Formula  Space group  System  Functional  Remark  Result  observed
(11-20) Al1 As1 Ga2 P2 surface  P3m1, trigonal  7.8 Å slab  GGA-PBEsol  -  ionisation energy 5.36 eV  -
C2 Hf1 Si1  R3m, rhombohedral  -  GGA-PBEsol  -  average volume per atom 12.9 Å3/atom  -
xenotime YPO4  I41/amd  -  PBE0  -  calculated minimum vertical band gap 8.790 eV  optical gap = 8.55 eV (powder, 7 K, exciton peak in VUV luminescence excitation spectrum)
PtNiGeSi  Pmn21  (100) surface, 7.0 Å film  PW91  -  work function 4.81 eV  -
delafossite CuInO2  R-3m  -  GGA-PBE  -  a-axis lattice constant 3.347 Å; c-axis length 17.57 Å; D_calc 6.147 g/cc; average nearest-neighbor distance 1.949 Å; shortest nearest-neighbor distance 1.863 Å  a = 3.292, c = 17.388 Å (delafossite)
Fe1 Ru3  P6_3/mmc, hexagonal  -  GGA-PBEsol  -  DOS near EF (about ±0.2 eV) 0.862 states/eV per atom  -
C2 Pb1 Si1  R3m, rhombohedral  Sb replacing Pb, (0001) biaxial strain ε∥ = -1% (ordered-cell indexing), 1 of 7 sublattice sites  PW91  doubtful: it includes the strain energy of another functional's geometry  energy of substitution -0.64 eV  -
wurtzite CdTe  -  As replacing Te, 1 of 18 replaced  GGA-PBE  -  energy of substitution 1.46 eV  -
cubic KTaO3  -  neutral Ta vacancy, 35-site supercell, all Δμ = 0 relative to the elemental phases  GGA-PBEsol  -  ΔEf 18.71 eV  -
(0001) Ca1 Mg2 Sb2 surface  P-3m1, trigonal  22.4 Å slab  GGA-PBE  -  calculated minimum vertical band gap 1.704 eV  -
Bi1 Sb1 Se2 Te1  R3m, rhombohedral  free-standing 2D crystal, 1-layer-thick film  r2SCAN+D3(BJ)  -  ionisation energy 5.79 eV  -
ordered Ta0.8Nb0.2C  R-3m, rhombohedral  neutral Nb vacancy, 40-site supercell, all Δμ = 0 relative to the elemental phases  PET-OMAD-S (machine-learned potential)  -  ΔEf 4.50 eV  -
ordered Ga0.5Al1.5O3  R3, rhombohedral  Zn replacing Ga, 1 of 4 replaced  GGA-PBE  doubtful: it includes the strain energy of another functional's geometry  energy of substitution 2.87 eV  -
(010) ordered Na0.5Li0.5O4Cl surface  Amm2, orthorhombic  10.2 Å slab  HSE06@PBE  -  ionisation energy 9.00 eV  -
WS2  -  neutral W vacancy in a sheet, 36-atom cell, S-rich  revTPSS  doubtful: it includes the strain energy of another functional's geometry  ΔEf 4.35 eV  -
(11-20) ordered Mg0.2Cd0.4Zn0.4Te surface  R3m, rhombohedral  4.5 Å slab  HSE  -  calculated band-gap energy 3.08 eV  -
Pb2STe  R-3m  (11-20) surface, 8.7 Å film  GGA-PBEsol  -  ionisation energy 4.71 eV  -
monoclinic InGaO3  -  -  GGA-PBEsol  doubtful: it includes the strain energy of another functional's geometry  ΔHf -1.81 eV atom⁻¹  -
(11-20) ordered Mg0.5Zn0.5Te surface  R3m, rhombohedral  4.4 Å slab  GGA-PBEsol  -  calculated minimum vertical band gap 2.616 eV  -
(010) Si2 Ta1 Ti1 surface  Cmmm, orthorhombic  11.4 Å slab  GGA-PBEsol  -  work function 3.96 eV  -
zinc-blende AlN  -  -  GGA-PBEsol  -  average volume per atom 10.5 Å3/atom  AlN (P63mc): volume = 10.43 Å³/atom (diffraction)
WMoIrCo2Cu3  Pm  -  vdW-DF-cx  doubtful: it includes the strain energy of another functional's geometry  enthalpy of mixing ΔH_mix from the Amm2 end members WMoIrCo5 and WMoIrCu5 42.22 meV per atom  -
ordered ZnS0.6Se0.4  C2, monoclinic  -  r2SCAN+D3(BJ)  -  calculated minimum vertical band gap 2.398 eV  -
(11-20) Cl1 H1 Pb1 surface  P6_3/mmc, hexagonal  7.8 Å slab  GGA-PBEsol  -  ionisation energy 4.40 eV  -
(100) ordered Si1.5Ge0.5C surface  I-4m2, tetragonal  9.8 Å slab  PBE+D3(BJ)  doubtful: it includes the strain energy of another functional's geometry  surface energy 1.36 J/m²  -
(010) Hf1 N3 Ti1 Zr1 surface  Imm2, orthorhombic  8.9 Å slab  revPBE  doubtful: it includes the strain energy of another functional's geometry  surface energy 1.26 J/m²  -
Cu1 O8 Rh4 Zn1  F-43m, cubic  -  MACE-MPA-0 (machine-learned potential)  -  average volume per atom 11.5 Å3/atom  -
In1 P1  -  (110)-oriented film, ~8 Å thick, outermost P replaced by N  PBE+D3  -  conduction band minimum below the vacuum level 4.59 eV  -
(110) B2 IrAl surface  -  8.5 Å slab  GGA-PBEsol  -  surface energy 2.15 J/m²  -
(11-20) B1 Ga1 Sb2 surface  R3m, rhombohedral  6.0 Å slab  GGA-PBEsol  doubtful  DOS near EF (about ±0.2 eV) 0.110 states/eV per atom  -
Hf1 S4 V1  P2/m, monoclinic  free-standing 2D crystal, 1-layer-thick film  PBE+D3(BJ)  -  average nearest-neighbor distance 2.424 Å; thickness excluding van der Waals radii 2.985 Å; a-axis lattice constant 3.423 Å; b lattice parameter 5.943 Å  -
Co1 Fe3 Ti4  Im-3m, cubic  -  PET-OMat-S (machine-learned potential)  -  K0 177 GPa  -